formula & space group & system & measured & method & remark & result \\
\hline
tetragonal ScHfBi & P4/nmm & - & - & r2SCAN meta-GGA & - & ρ 9.938 g/cc; nearest-neighbor distance averaged over all atoms 3.026 Å; lattice constant a 4.290 Å; length of lattice vector c 7.851 Å; average nearest-neighbor distance at the 9-coordinate Bi site 3.077 Å \\
tetragonal Ti$_{6}$IrCo & I4/mmm & - & - & MACE-MPA-0 (machine-learned potential) & - & G$_{Hill}$ 54.19 GPa; Young's modulus (Voigt–Reuss–Hill average) 145.2 GPa; second-order elastic constant C$_{11}$ 213.3 GPa; second-order elastic constant C$_{12}$ 122.3 GPa; second-order elastic constant C$_{13}$ 123.7 GPa; second-order elastic constant C$_{33}$ 194.1 GPa \\
tetragonal ordered Mg$_{0.25}$Cd$_{0.75}$Te & P$\bar{4}$m2 & - & - & r2SCAN meta-GGA & - & average volume per atom 34.9 A^3/atom \\
trigonal ScTiGeN & P$\bar{3}$m1 & - & - & r2SCAN meta-GGA & - & formation energy per atom -1.35 eV/atom \\
trigonal NbW$_{2}$S$_{3}$Se$_{3}$ & P3m1 & - & - & SCAN+rVV10 & - & calculated band gap 0.00 eV \\
hexagonal Ru$_{2}$B$_{3}$ & P6$_{3}$/mmc & pressurized to 10 GPa & - & r2SCAN-L & - & calculated band gap 0.00 eV \\
orthorhombic dichromium boride & - & under uniaxial strain of +3% in the [100] direction & - & r2SCAN+rVV10 & doubtful: the average over energy may be far from the value at the Fermi level itself, and can even change the other way & electronic DOS in a window of about ±0.4 eV centered on the Fermi energy 0.762 states/eV per atom \\
orthorhombic SrMg$_{2}$Hg$_{6}$ & Immm & - & - & vdW-DF3-opt2 & - & electronic DOS in a window of about ±0.2 eV centered on the Fermi energy 0.358 states/eV per atom \\
monoclinic MgCdHg$_{4}$Se$_{2}$Te$_{4}$ & C2 & - & - & DFT (PBEsol) & doubtful: it relaxed to a cell whose proportions differ from the given one's by over 8% & calculated lowest direct bandgap 0.904 eV \\
monoclinic ordered Cd$_{0.75}$Hg$_{0.25}$Se & Pm & - & - & PBE0 & - & calculated lowest direct bandgap 1.759 eV \\
SrHfO3 & I4/mcm & on the lattice of SrTiO3 & SrHfO3 (Pnma): band gap = 6.1 eV (film, spectroscopic ellipsometry) & optB88-vdW & - & calculated lowest direct bandgap 4.616 eV \\
hexagonal Nb$_{4}$AgAlC$_{2}$ & P$\bar{6}$m2 & - & - & optB88-vdW & - & electronic DOS in a window of about ±0.2 eV centered on the Fermi energy 0.477 states/eV per atom \\
ZnAsP & R3m & - & - & DFT (PBEsol) & - & average volume per atom 17.1 A^3/atom \\
Hf3Sn & P63/mmc & - & - & HSE03 & - & calculated band gap 0.00 eV \\
HfGeO4 & Cmmm & - & - & BEEF-vdW & - & G$_{Hill}$ 110.6 GPa; Young's modulus (Voigt–Reuss–Hill average) 280.9 GPa; ν$_{VRH}$ 0.270; isotropic aggregate V$_{P}$ 6.744 km/s; transverse elastic wave velocity in the polycrystal 3.788 km/s \\
tetragonal CsMg$_{2}$Cd$_{2}$As$_{3}$ & P$\bar{4}$m2 & - & - & r2SCAN meta-GGA & doubtful & electron effective mass m* 0.13 m_0 \\